Calculated properties

As measured, ThRh3 (Pm-3m) has a formation enthalpy of -321.7 kJ/mol, or -0.8335 eV/atom (cubic, 298 K). We ran vdW-DF2 on L12 ThRh3 and found that its ΔEf is -0.8 eV/atom. When jadarite (NaLiHSiB3O8) is calculated with LAK, the unit-cell edge length a is 6.737 Å, the b-axis lattice constant is 13.772 Å, the cell parameter along the c axis is 7.656 Å and the ∠(a, c) is 124.07 deg. When AlCl3 (C2/m) is measured, the formation enthalpy is -704 kJ/mol (monoclinic, 298.15 K). When aluminum chloride (C2/m, #12) is calculated with PBEsol, the ΔEf is -1.6 eV/atom. We ran PBE0 on KGaSnSe4 (I222, #23) and found that its ΔEf is -0.8 eV/atom. We ran PBEsol on neodymium aluminate (R-3c, #167) and found that its ε_inf is 4.61. When SmScO3 (Pnma) is calculated with PBE, the ε_inf is 4.83. When Bi2Te3 (R-3m) is measured, the refractive index is 9.2 (single crystal, at 11000 nm, 118 K, infrared). We ran r2SCAN on rhombohedral bismuth telluride (based on the r²SCAN-rVV10 crystal structure) (remark: of the electrons alone, at long wavelengths) and found that its index of refraction is 4.92 and its optical birefringence is 0.997. We ran BEEF-vdW on buetschliite (K2Ca(CO3)2) and found that its calculated Eg (direct) is 4.51 eV. Experimentally, Tm2ZnS4 (Pnma) has a volume of 23.21 Å³/atom (diffraction). We ran r²SCAN0 on olivine Tm2ZnS4 and found that its volume is 23 A^3/atom. In the lab, Rb2O (Fm-3m) shows a volume of 25.52 Å³/atom (diffraction). When antifluorite rubidium oxide is calculated with r²SCAN+D4, the volume is 25 A^3/atom. When GaS (P63/mmc) is measured, the volume is 21.57 Å³/atom (diffraction). When β-gallium(II) sulfide (P6_3/mmc, #194) is calculated with SCAN, the volume is 22 A^3/atom. We ran OFR2 on hexagonal close-packed lutetium and found that its net magnetization is 0.0 μ_B/atom. Experimentally, TaNi3 (P21/m) has a = 4.532, b = 5.125, c = 8.632 Å (quoted cell, on the paper's own axes). When monoclinic TaNi3 is calculated with B3LYP, the unit-cell edge length a is 4.558 Å, the b-axis lattice constant is 5.108 Å, the cell parameter along the c axis is 8.685 Å and the ∠(a, c) is 100.92 deg. When LaNiO2 (P4/mmm) is calculated with PBE0, the volume is 13 A^3/atom. Experimentally, GaN (P63mc) has a highest zone-centre phonon of 692 cm⁻¹ (300 K, inelastic x-ray scattering). We ran BEEF-vdW on gallium nitride (remark: without LO-TO splitting) and found that its maximum zone-center phonon frequency (no LO-TO splitting) is 651 cm^-1. Experimentally, ScB2 (P6/mmm) has a formation enthalpy of -307 kJ/mol (298 K, solute-solvent drop calorimetry). When AlB2-type scandium diboride is calculated with LAK, the ΔEf is -0.9 eV/atom. In the lab, NaCl (Fm-3m) shows a volume of 22.43 Å³/atom (298 K, diffraction). We ran LAK on rock-salt NaCl (Fm-3m) and found that its volume is 21 A^3/atom. We ran vdW-DF2 on B1 lanthanum monosulfide and found that its zone-center transverse-optic mode frequency ωTO is 232 cm^-1. We ran revPBE+D3 on sodium lutetium sulfide (R-3m, #166) and found that its ΔEf is -2.0 eV/atom. Experiment gives TeO2 (P41212) a band gap of 3.58 eV (powder, 295 K, diffuse reflectance). When alpha-TeO2 (P41212) (on the r2SCAN structure) is calculated with QSGW, the calculated E_gap is 5.6 eV. As measured, Cs3Bi2Br9 (P-3m1) has a volume of 38.79 Å³/atom (diffraction). When Cs3Bi2Br9 (P-3m1) is calculated with LAK, the volume is 40 A^3/atom. Experiment gives CaI2 (P-3m1) a band gap of 6.0 eV. When calcium iodide (P-3m1, #164) (based on the r²SCAN-rVV10 crystal structure) is calculated with G0W0@r²SCAN, plus r²SCAN's shift by spin-orbit coupling, the calculated E_gap is 5.8 eV. When Zr2Ni (I4/mcm) is measured, the formation enthalpy is -93.61 kJ/mol (298 K, direct synthesis calorimetry). When C16 Zr2Ni (I4/mcm) is calculated with r²SCANh, the ΔEf is -0.3 eV/atom. As measured, Na (Im-3m) has a bulk modulus of 6.4 GPa (298 K). When body-centered cubic sodium is calculated with PBE, the bulk elastic modulus is 8 GPa.